* cubic LiYRhP (space group F-43m): vdW-DF ΔEf -0.77 eV atom⁻¹
* Ge2Bi2S5 (space group P-3m1): DD-r²SCANH calculated band gap 0.94 eV
* zinc blende aluminum antimonide: PET-MAD-S 1.6 (machine-learned potential) average volume per atom 29.6 Å³ per atom; vs experiment: volume 28.86 Å³/atom (diffraction)
* tetragonal FePdPt2 (space group P4/mmm): EAM (force field) average volume per atom 13.9 Å³ per atom